Simulation summary

tetragonal Li$_8$Ge (I4/mmm, #139) by DFT (r2SCAN) => volumetric mass density 1.344 g/cm3
trigonal Li$_2$Mg$_2$Sr$_3$As$_4$ (P$\bar{3}$m1, #164) by hybrid DFT (HSE06) => volumetric mass density 3.890 g/cm3, mean nearest-neighbour (NN) spacing 2.792 angstrom, lattice constant a 4.445 angstrom, c 15.60 angstrom, average distance from the Li site to its 3 nearest neighbors 2.566 angstrom
HfZrSnO6 (I4mm) by DFT (r2SCAN) => volumetric mass density 8.226 g/cm3, mean nearest-neighbour (NN) spacing 2.192 angstrom, lattice constant a 3.586 angstrom, c 15.21 angstrom, average distance from the Sn site to its 8 nearest neighbors 2.197 angstrom
rhombohedral Ag$_3$LiNa$_2$C$_6$ (R32, #155) by hybrid DFT (HSE06) => volumetric mass density 3.033 g/cm3, mean nearest-neighbour (NN) spacing 1.758 angstrom, lattice constant a 7.308 angstrom
cubic BaTiSe$_3$ (barium titanium selenide) (Pm$\bar{3}$m, #221) by DFT (r2SCAN) => volumetric mass density 5.430 g/cm3, mean nearest-neighbour (NN) spacing 2.736 angstrom, lattice constant a 5.054 angstrom, average distance from the Se site to its 2 nearest neighbors 2.527 angstrom
orthorhombic PbTlIBr$_2$ (Cmc2$_1$, #36) by hybrid DFT (HSE06) => volumetric mass density 6.041 g/cm3, mean nearest-neighbour (NN) spacing 3.118 angstrom, lattice constant a 4.544 angstrom, unit-cell parameter b 15.09 angstrom, c 11.20 angstrom, average distance from the Tl site to its 8 nearest neighbors 3.593 angstrom
HfZrSi2C4 (P3m1) by DFT (r2SCAN) => volumetric mass density 5.873 g/cm3, mean nearest-neighbour (NN) spacing 1.977 angstrom, lattice constant a 3.327 angstrom, c 11.03 angstrom, average distance from the Zr site to its 4 nearest neighbors 2.136 angstrom
PbMgSe2 (Cm) by DFT (r2SCAN) => volumetric mass density 6.471 g/cm3, mean nearest-neighbour (NN) spacing 2.828 angstrom, lattice constant a 14.32 angstrom, unit-cell parameter b 8.280 angstrom, c 7.145 angstrom, β (conventional cell) 109.3 °
C15 Cr$_2$Nb, uniaxial [110] strain of -1% by DFT (r2SCAN) => volumetric mass density 7.990 g/cm3, mean nearest-neighbour (NN) spacing 2.565 angstrom, d$_{min}$(Cr–first shell) 2.414 angstrom, d$_{max}$ from Cr to its first coordination shell 2.444 angstrom, mean ε$_{trans}$ 0.390 %; vs measured: unstrained Cr2Nb (Fd-3m): density = 7.7 g/cm³
orthorhombic Ga$_2$HgAu (Cmcm, #63) by DFT (r2SCAN) => volumetric mass density 11.34 g/cm3, mean nearest-neighbour (NN) spacing 2.737 angstrom, lattice constant a 3.990 angstrom, unit-cell parameter b 9.857 angstrom, c 7.995 angstrom, average distance from the Hg site to its 13 nearest neighbors 3.159 angstrom
cubic IrRuLu$_2$ (Fm$\bar{3}$m, #225) by DFT (r2SCAN) => volumetric mass density 14.59 g/cm3, mean nearest-neighbour (NN) spacing 2.875 angstrom, lattice constant a 6.641 angstrom, average distance from the Lu site to its 8 nearest neighbors 2.875 angstrom
orthorhombic Zn$_2$Mn$_5$Hf$_3$ (Amm2, #38) by DFT-PBEsol (remark: doubtful) => volumetric mass density 11.12 g/cm3, mean nearest-neighbour (NN) spacing 2.511 angstrom, lattice constant a 3.069 angstrom, unit-cell parameter b 4.219 angstrom, c 21.71 angstrom, average distance from the Mn site to its 12 nearest neighbors 2.720 angstrom
cubic CrV$_6$Ge (Pm$\bar{3}$, #200), uniaxial [001] strain of -1.2% by DFT (r2SCAN) => volumetric mass density 6.887 g/cm3, mean nearest-neighbour (NN) spacing 2.359 angstrom, d$_{min}$(V–first shell) 2.250 angstrom, d$_{max}$ from V to its first coordination shell 2.886 angstrom, mean ε$_{trans}$ 0.340 %
monoclinic In$_6$Se$_5$ (C2/m, #12) by DFT-PBEsol => volumetric mass density 6.411 g/cm3, mean nearest-neighbour (NN) spacing 2.846 angstrom, lattice constant a 6.987 angstrom, unit-cell parameter b 12.01 angstrom, c 7.079 angstrom, β (conventional cell) 109.1 °
trigonal VTi$_2$S$_4$Te$_2$ (P3m1, #156) by r2SCAN+D3(BJ) => volumetric mass density 4.508 g/cm3, mean nearest-neighbour (NN) spacing 2.528 angstrom, lattice constant a 3.401 angstrom, c 19.50 angstrom, average distance from the Ti site to its 6 nearest neighbors 2.458 angstrom
orthorhombic HgMgPb$_2$Te$_4$ (Cmmm, #65) by DFT (r2SCAN) => volumetric mass density 7.423 g/cm3, mean nearest-neighbour (NN) spacing 2.998 angstrom, lattice constant a 8.953 angstrom, unit-cell parameter b 12.87 angstrom, c 4.465 angstrom, average distance from the Mg site to its 6 nearest neighbors 3.120 angstrom
tetragonal Pd$_6$FeMg (I4mm, #107) by DFT (r2SCAN) => volumetric mass density 10.05 g/cm3, mean nearest-neighbour (NN) spacing 2.720 angstrom, lattice constant a 3.922 angstrom, c 15.44 angstrom, average distance from the Fe site to its 12 nearest neighbors 2.730 angstrom
orthorhombic ZrTe$_5$ (zirconium pentatelluride) (Cmcm, #63) by r2SCAN+D3(BJ) => volumetric mass density 5.976 g/cm3, mean nearest-neighbour (NN) spacing 2.885 angstrom, lattice constant a 4.013 angstrom, unit-cell parameter b 14.75 angstrom, c 13.69 angstrom, mean distance between the Te site and its first-shell neighbors 3.030 angstrom; vs measured: density = 6.079 g/cm³ (298 K, pycnometry), a = 3.96, b = 14.5, c = 13.78 Å (powder X-ray diffraction, on the paper's own axes)
monoclinic Hf$_2$Zr$_2$S$_7$Se (Cm, #8) by DFT (r2SCAN) => volumetric mass density 4.910 g/cm3, mean nearest-neighbour (NN) spacing 2.557 angstrom, lattice constant a 12.70 angstrom, unit-cell parameter b 7.453 angstrom, c 7.322 angstrom, β (conventional cell) 124.7 °
hexagonal Zr$_3$S (P6$_3$22, #182) by DFT (r2SCAN) => volumetric mass density 5.822 g/cm3, mean nearest-neighbour (NN) spacing 2.473 angstrom, lattice constant a 5.924 angstrom, c 5.738 angstrom, average distance from the S site to its 6 nearest neighbors 2.473 angstrom
Ag4SeF2 (P2/m) by DFT (r2SCAN) => volumetric mass density 6.956 g/cm3, mean nearest-neighbour (NN) spacing 2.373 angstrom, lattice constant a 6.438 angstrom, unit-cell parameter b 3.212 angstrom, c 6.730 angstrom, β (conventional cell) 109.8 °
ordered Mg0.5Cd0.5Cl (C2/m) by rVV10 => volumetric mass density 3.275 g/cm3, mean nearest-neighbour (NN) spacing 2.782 angstrom, lattice constant a 6.244 angstrom, unit-cell parameter b 3.605 angstrom, c 9.578 angstrom, β (conventional cell) 102.4 °
triclinic AlBa (P$\bar{1}$, #2) by DFT (r2SCAN) => volumetric mass density 3.781 g/cm3, mean nearest-neighbour (NN) spacing 3.064 angstrom, lattice constant a 6.499 angstrom, unit-cell parameter b 6.830 angstrom, c 7.216 angstrom, average distance from the Al site to its 2 nearest neighbors 2.645 angstrom; vs measured: AlBa (phase not stated): density = 3.924 g/cm³ (X-ray density)
rhombohedral WLu$_6$O$_{12}$ (R$\bar{3}$, #148) by DFT (r2SCAN) => volumetric mass density 9.674 g/cm3, mean nearest-neighbour (NN) spacing 2.071 angstrom, lattice constant a 9.630 angstrom, c 9.141 angstrom, average distance from the Lu site to its 6 nearest neighbors 2.246 angstrom; vs measured: a = 9.618, c = 9.145 Å
NbCo2Al (P4/mmm) by DFT (r2SCAN) => volumetric mass density 7.856 g/cm3, mean nearest-neighbour (NN) spacing 2.501 angstrom, lattice constant a 2.774 angstrom, c 6.529 angstrom, average distance from the Co site to its 12 nearest neighbors 2.628 angstrom
monoclinic Ni$_6$Mn$_2$Co (C2/m, #12) by DFT-PBEsol => volumetric mass density 9.005 g/cm3, mean nearest-neighbour (NN) spacing 2.440 angstrom, lattice constant a 10.60 angstrom, unit-cell parameter b 3.446 angstrom, c 5.554 angstrom, β (conventional cell) 108.7 °
rhombohedral Zr$_7$HfC$_4$As (R3m, #160) by DFT (r2SCAN) => volumetric mass density 6.785 g/cm3, mean nearest-neighbour (NN) spacing 2.312 angstrom, lattice constant a 6.755 angstrom, c 17.47 angstrom, average distance from the As site to its 6 nearest neighbors 2.597 angstrom
Hf2ZrNi4As4 (I-42m) by DFT (r2SCAN) => volumetric mass density 8.614 g/cm3, mean nearest-neighbour (NN) spacing 2.458 angstrom, lattice constant a 5.767 angstrom, c 11.39 angstrom, average distance from the As site to its 4 nearest neighbors 2.487 angstrom
tetragonal Al$_3$Co$_4$Nb (I4/mmm, #139) by DFT-PBEsol => volumetric mass density 7.056 g/cm3, mean nearest-neighbour (NN) spacing 2.483 angstrom, lattice constant a 4.085 angstrom, c 11.55 angstrom, average distance from the Nb site to its 8 nearest neighbors 2.516 angstrom
tetragonal Al$_5$RhRu$_5$Nb (I$\bar{4}$m2, #119) by DFT (r2SCAN) => volumetric mass density 8.460 g/cm3, mean nearest-neighbour (NN) spacing 2.595 angstrom, lattice constant a 4.263 angstrom, c 18.06 angstrom, average distance from the Rh site to its 14 nearest neighbors 2.766 angstrom
tetragonal Sn$_2$Zn$_4$Rh$_8$CdMg (I4/mmm, #139) by DFT (r2SCAN) => volumetric mass density 10.35 g/cm3, mean nearest-neighbour (NN) spacing 2.652 angstrom, lattice constant a 6.168 angstrom, c 12.31 angstrom, average distance from the Sn site to its 8 nearest neighbors 2.658 angstrom
Bi4SeSTe4 (No. 6) by HSE06+D3 => volumetric mass density 7.445 g/cm3, mean nearest-neighbour (NN) spacing 2.920 angstrom, lattice constant a 7.392 angstrom, unit-cell parameter b 4.277 angstrom, c 10.52 angstrom, β (conventional cell) 102.1 °